Simulation summary

HSE12 predicts that AlAs2Ga6P5 [R3m, #160] (on the lattice of In6AlP5As2) has a calculated Eg (direct) of 0.897 eV.
r2SCAN predicts that Na2MoOBr5 [I4mm] (remark: not the ground state; doubtful: it relaxed to a cell whose proportions differ from the given one's by over 8%) has a calculated band gap of 1.4 eV.
LDA gives Ge2La2Te [R-3m, #166] an electronic DOS in a window of about ±0.2 eV centered on the Fermi energy of 0.369 states/eV per atom.
HSE12s gives AgGe2Zr [P4/nmm, #129] (remark: without LO-TO splitting) a highest phonon wavenumber at q = 0 (without LO–TO splitting) of 226 cm⁻¹.
HSE06 gives AgFe2IO6 [R3, #146] a mean atomic volume of 12 Å3/atom.
SCAN+rVV10 gives Mg3NiO4 [Pm-3m, #221] (+3% uniaxial strain along [110], other dimensions held) a magnetization M of 0.0 μB/atom.
PET-OMAD-S (machine-learned potential) gives HfZn3 [Pm-3m, #221] (on the lattice of NbZn3) a longitudinal acoustic velocity (polycrystalline average) of 4.405 km s⁻¹, a polycrystalline transverse sound velocity of 2.507 km s⁻¹ and a Debye temperature ΘD from the average sound velocity of 339.6 K.
optB88-vdW predicts that hcp Hf (-0.5% biaxial strain in the (10-10) plane) has a calculated band gap of 0.0 eV. Measurements on unstrained Hf (P63/mmc) find a band gap of 0 eV (a metal, no gap).
PET-OMat-S (machine-learned potential) gives Zn3Sn [R-3m] a Voigt–Reuss–Hill shear modulus of 20.47 GPa, a Young's modulus E in the Hill approximation of 54.28 GPa, an elastic stiffness c11 of 83.69 GPa, an elastic stiffness c12 of 55.93 GPa, an elastic stiffness c13 of 15.11 GPa and an elastic stiffness c33 of 128.1 GPa.
PET-OMat-S (machine-learned potential) gives Pb4SnSe2Te3 [R3m] (remark: without LO-TO splitting) a highest phonon wavenumber at q = 0 (without LO–TO splitting) of 141 cm⁻¹.
PBEsol+DMFT predicts that Hf6In3Nb2W [Cmmm, #65] has a calculated band gap of 0.0 eV.
PET-OMat-S (machine-learned potential) predicts that NbSi4Ti4V [P4/m, #83] has a polycrystalline transverse sound velocity of 4.532 km s⁻¹ and a Debye temperature ΘD from the average sound velocity of 604.8 K.
HSE06 gives NiO3Sn [R-3, #148] (-2.25% uniaxial strain along [11-20], other dimensions held) an average nearest-neighbor distance of 2.012 Å, a minimum first-shell distance around Ni of 2.029 Å and a longest Ni bond length in the first coordination shell of 2.138 Å.
BLYP gives Y2O2Te [I4/mmm] (+1.6% biaxial strain in the (110) plane) a calculated Eg (direct) of 2.330 eV.
r2SCAN predicts that AlAuLaPt [R3m, #160] has an electronic DOS in a window of about ±0.2 eV centered on the Fermi energy of 0.556 states/eV per atom, a Fermi velocity averaged over the Fermi surface of 5.801 10⁵ m/s, a Drude plasma energy ħω_p averaged over directions of 5.147 eV, an in-plane Drude plasma frequency of 5.755 eV, an intraband plasma frequency ωp (E ∥ c) of 3.635 eV and an orientation-averaged ρλ product of 13.04 10⁻¹⁶ Ω m².
HISS+SOC gives H2SSeY2 [P-3m1, #164] a calculated band gap of 3.3 eV.